{"formula": "wurtzite SiGe", "sg": "P63mc", "case": "+1.5% (0001) biaxial strain", "xc": "r2SCAN meta-GGA", "hole mass (harmonic mean over directions) [m_e]": 0.167, "energy relative to the unstrained cell [meV/atom]": 6.275, "mean in-plane stress, positive in tension [GPa]": 3.048}
{"formula": "MoZrO5", "sg": "I4mm", "xc": "DFT (PBE)", "energy of formation [eV per atom]": -2.37}
{"formula": "Ga2AlP3", "sg": "I-4m2", "case": "+3% (001) biaxial strain", "xc": "mBJ", "mean electron mass [electron masses]": 0.37}
{"formula": "CuPt-ordered GaAlAs2", "sg": "R3m", "case": "-0.75% uniaxial strain along [0001]", "xc": "GFN1-xTB (tight binding)", "remark": "without LO-TO splitting", "top optical phonon [cm⁻¹]": 327}
{"formula": "vanadyl molybdate (VMoO5)", "sg": "Amm2", "xc": "PET-OMat-S (machine-learned potential)", "volume [Å³ per atom]": 13.0, "observed": "VMoO5 (P4/n): volume = 13.30 Å³/atom (diffraction)"}
{"formula": "Mn2GeMoO7", "sg": "Cm", "case": "ε_biax = -3% in the (001) plane, all other strains zero", "xc": "PET-OMat-S (machine-learned potential)", "energy relative to the unstrained cell [meV/atom]": 19.08, "mean in-plane stress, positive in tension [GPa]": -7.859}
{"formula": "MoWC2", "sg": "Pmm2", "case": "[010] axis strained uniaxially by -0.8%", "xc": "SevenNet-0 (machine-learned potential)", "energy relative to the unstrained cell [meV/atom]": 0.691, "uniaxial stress, positive in tension [GPa]": -2.642}
{"formula": "Sn2FeNaO6", "sg": "C2/c", "case": "+1.6% (001) biaxial strain", "xc": "r2SCAN meta-GGA", "remark": "not the ground state", "largest spin moment on one atom [μB]": 4.124, "energy relative to the unstrained cell [meV/atom]": 2.171, "mean in-plane stress, positive in tension [GPa]": 1.680}
{"formula": "In4NP2Sb", "sg": "P-4m2", "case": "+4.5% shear strain between [001] and [100]", "xc": "DFT (PBEsol)", "energy relative to the unstrained cell [meV/atom]": 5.008, "shear stress [GPa]": 1.426}
{"formula": "face-centered cubic ruthenium", "case": "P = 4 GPa", "xc": "MACE-MPA-0 (machine-learned potential)", "shear modulus (Hill average) [GPa]": 219.7, "Young's modulus (Hill average) [GPa]": 542.6, "enthalpy relative to the hcp structure [meV/atom]": 120.3, "observed": "Ru (P63/mmc) at ambient pressure: Young's modulus = 414 GPa (annealed); Ru (hcp, P63/mmc) at ambient pressure: shear modulus = 173 GPa"}
{"formula": "ScY3P4", "sg": "Pm-3m", "xc": "r2SCAN meta-GGA", "bulk modulus [GPa]": 92}
{"formula": "TiSiN2O", "sg": "Cc", "case": "P = 8 GPa", "xc": "r2SCAN meta-GGA", "calculated band gap [eV]": 3.10}
{"formula": "As", "sg": "Cmce", "xc": "PBE+D3(BJ)", "lattice constant a [Å]": 3.746, "lattice constant b [Å]": 10.85, "lattice constant c [Å]": 4.267, "density [g/cm³]": 5.741, "mean distance to the nearest neighbour [Å]": 2.494, "shortest distance from As to its first shell of neighbours [Å]": 2.494, "observed": "a = 3.63, b = 10.96, c = 4.45 Å (diffraction, on the paper's own axes), density = 5.577 g/cm³ (arsenolamprite, X-ray density)"}
{"formula": "Al5Ni2", "sg": "I4/mmm", "case": "[110] axis strained uniaxially by -1.2%", "xc": "DFT-LDA", "remark": "doubtful", "energy relative to the unstrained cell [meV/atom]": 0.698}
{"formula": "GdRuAu2Cu8", "sg": "P63/mmc", "xc": "PBE+U", "volume [Å³ per atom]": 14.7}
{"formula": "ScLuY2O6", "sg": "P3m1", "case": "-0.75% (0001) biaxial strain", "xc": "DFT (PBE)", "strain normal to the (0001) plane [%]": 0.837}